Calculated properties

According to r2SCAN+SOC, trigonal BaSrZn$_2$SiGa in P3m1, No. 156 (using the BaSrZn$_2$SiSn cell parameters) has a density of states within about 0.2 eV of the Fermi energy of 0.629 states/eV per atom. According to HSE, monoclinic Sn$_2$Mg in C2/m, No. 12 (remark: doubtful: the k-mesh, or the interpolation on it, may be too coarse) has a density of states within about 0.2 eV of the Fermi energy of 0.412 states/eV per atom and an average electron speed at the Fermi level of 12.39 10⁵ m/s. At the GGA-PBEsol level, orthorhombic Ca$_2$GeAl in Cmcm, No. 63 shows a density of states within about 0.2 eV of the Fermi energy of 0.512 states/eV per atom, a G$_H$ of 31.50 GPa, an E$_{VRH}$ of 77.86 GPa, a Poisson's ratio (Hill) of 0.236, a longitudinal sound velocity v$_l$ (polycrystalline) of 5.317 km/s and an isotropic aggregate V$_S$ of 3.126 km/s. According to LDA (VWN), hexagonal ZnAuNd$_2$Si$_2$ in P-6m2, No. 187 (6 GPa) has a density of states within about 0.2 eV of the Fermi energy of 4.036 states/eV per atom, a degree of spin polarisation around E$_F$ of 94.05 % and a largest atomic spin magnetic moment of 3.248 Bohr magnetons. At the LDA level, trigonal La$_2$CaSe$_3$ in P-3m1, No. 164 (using the BaLa$_2$Se$_3$ cell parameters) shows a density of states within about 0.2 eV of the Fermi energy of 0.495 states/eV per atom. According to r2SCAN-L, TiCu3 in Fm-3m has a density of states within about 0.2 eV of the Fermi energy of 0.785 states/eV per atom and an average electron speed at the Fermi level of 3.252 10⁵ m/s. According to r2SCAN+SOC, ZrPdIn2 in P4/mmm has a density of states within about 0.2 eV of the Fermi energy of 0.384 states/eV per atom and an average electron speed at the Fermi level of 6.399 10⁵ m/s. At the GGA-PBEsol level, Nb3Au2 in I4/mmm (+3% uniaxial strain along [100], other dimensions held) shows a density of states within about 0.2 eV of the Fermi energy of 0.682 states/eV per atom, an E$_{strained}$ − E$_{unstrained}$ of 11.94 meV per atom and a uniaxial stress (tension positive) of 7.104 GPa. At the SCAN level, cubic MoWNb$_2$ in F-43m, No. 216 shows a density of states within about 0.2 eV of the Fermi energy of 0.600 states/eV per atom and an average electron speed at the Fermi level of 8.001 10⁵ m/s. According to GGA-PBEsol, tetragonal ZrHf$_3$C$_4$ in P4/mmm, No. 123 has a density of states within about 0.2 eV of the Fermi energy of 0.145 states/eV per atom. According to MS2, YRhCuSi2 in I-4m2 has a density of states within about 0.2 eV of the Fermi energy of 0.581 states/eV per atom. At the r²SCAN level, orthorhombic MoWTa$_2$C$_4$ in Pmm2, No. 25 (using the Ta$_2$WMoN$_4$ cell parameters) shows a density of states within about 0.2 eV of the Fermi energy of 0.498 states/eV per atom. At the vdW-DF-cx level, CrCu3 in Fm-3m (remark: not the ground state) shows a density of states within about 0.2 eV of the Fermi energy of 0.578 states/eV per atom, an average electron speed at the Fermi level of 4.316 10⁵ m/s, a degree of spin polarisation around E$_F$ of 4.67 % and a largest atomic spin magnetic moment of 3.049 Bohr magnetons. At the r2SCAN+D3(BJ)+SOC level, tetragonal IrZr$_2$ in I4/mmm, No. 139 shows a density of states within about 0.2 eV of the Fermi energy of 0.619 states/eV per atom and an average electron speed at the Fermi level of 4.034 10⁵ m/s. At the BLYP level, tetragonal AlCu$_4$Mg$_3$ in P4/mmm, No. 123 shows a density of states within about 0.2 eV of the Fermi energy of 0.269 states/eV per atom. According to WC, rhombohedral GaTi$_2$N in R-3m, No. 166 (applied [1-100]–[0001] shear of +2.25%) has a density of states within about 0.2 eV of the Fermi energy of 0.430 states/eV per atom and an average electron speed at the Fermi level of 3.284 10⁵ m/s. According to r2SCAN+SOC, trigonal Zn$_2$Rh$_3$Sb in P-3m1, No. 164 has a density of states within about 0.2 eV of the Fermi energy of 0.512 states/eV per atom. At the r²SCAN level, WCoPt in Imm2 shows a density of states within about 0.2 eV of the Fermi energy of 0.708 states/eV per atom and an average electron speed at the Fermi level of 4.342 10⁵ m/s. According to r2SCAN+SOC, monoclinic Au$_3$Pt in C2/m, No. 12 (biaxially strained by +2.4% in the (001) plane) (remark: doubtful: the average over energy may be far from the value at the Fermi level itself, and can even change the other way) has a density of states within about 0.2 eV of the Fermi energy of 0.372 states/eV per atom. According to LDA+SOC, 3R-NbS2 in R3m (+1% biaxial strain in the (0001) plane) has a density of states within about 0.2 eV of the Fermi energy of 0.980 states/eV per atom and an average electron speed at the Fermi level of 2.204 10⁵ m/s. According to r²SCAN, NiAl3 in Pmmm has a density of states within about 0.2 eV of the Fermi energy of 0.397 states/eV per atom, a G$_H$ of 48.00 GPa, an E$_{VRH}$ of 127.8 GPa, a Poisson's ratio (Hill) of 0.331, a longitudinal sound velocity v$_l$ (polycrystalline) of 6.707 km/s and an isotropic aggregate V$_S$ of 3.373 km/s. Experiment gives NiAl3 (Pnma) a Young's modulus of 138 GPa (single crystal, whisker, along its axis, median). According to AM05, orthorhombic Zr$_3$HfN$_2$ in Amm2, No. 38 has a density of states within about 0.2 eV of the Fermi energy of 0.485 states/eV per atom. At the GGA-PBEsol level, trigonal SnGeSi$_6$ in P3m1, No. 156 shows a density of states within about 0.2 eV of the Fermi energy of 0.103 states/eV per atom. According to r2SCAN+SOC, tetragonal Cu$_3$ZrSc$_2$ in P4/mmm, No. 123 has a density of states within about 0.2 eV of the Fermi energy of 0.884 states/eV per atom. At the r²SCAN level, Mn2CoGa in P4mm (on the lattice of Mn2CoAl) shows a density of states within about 0.2 eV of the Fermi energy of 0.566 states/eV per atom, an average electron speed at the Fermi level of 3.218 10⁵ m/s and a degree of spin polarisation around E$_F$ of -24.22 %. At the r²SCAN level, tetragonal Ti$_2$GeAsTe$_2$ in P-4m2, No. 115 shows a density of states within about 0.2 eV of the Fermi energy of 0.341 states/eV per atom. At the HSE12 level, orthorhombic ZnLa$_2$Si in Amm2, No. 38 shows a density of states within about 0.2 eV of the Fermi energy of 0.549 states/eV per atom and an average electron speed at the Fermi level of 2.771 10⁵ m/s. At the SCAN+rVV10 level, tetragonal In$_2$Pt$_3$W in P4/mmm, No. 123 (using the WNi$_3$In$_2$ cell parameters) shows a density of states within about 0.2 eV of the Fermi energy of 0.491 states/eV per atom. According to HSEsol+SOC, hexagonal Pd$_2$La$_2$GeAs in P-6m2, No. 187 (4 GPa) has a density of states within about 0.2 eV of the Fermi energy of 0.476 states/eV per atom. At the GGA-PBEsol level, cubic AlLa$_3$S in Pm-3m, No. 221 shows a density of states within about 0.2 eV of the Fermi energy of 0.632 states/eV per atom, a G$_H$ of 28.12 GPa, an E$_{VRH}$ of 72.47 GPa, an elastic constant C$_{11}$ of 145.9 GPa, an elastic constant C$_{12}$ of 12.78 GPa and an elastic constant C$_{44}$ of 14.40 GPa. At the AM05 level, trigonal Nb$_2$TiCN$_2$ in P3m1, No. 156 shows a density of states within about 0.2 eV of the Fermi energy of 0.642 states/eV per atom, a degree of spin polarisation around E$_F$ of 0.06 % and a largest atomic spin magnetic moment of 0.150 Bohr magnetons. At the SCAN+rVV10 level, D019 SnFe$_3$ ((0001)-plane biaxial strain: +2.4%, cell clamped out of plane) shows a density of states within about 0.2 eV of the Fermi energy of 0.603 states/eV per atom, a degree of spin polarisation around E$_F$ of -35.87 %, a largest atomic spin magnetic moment of 2.741 Bohr magnetons, an E$_{strained}$ − E$_{unstrained}$ of 17.11 meV per atom and an average of the two in-plane principal stresses (tension taken as positive) of 6.354 GPa. When unstrained SnFe3 (P63/mmc) is measured, the ordered moment is 2.2 μB (for Fe, saturation magnetisation).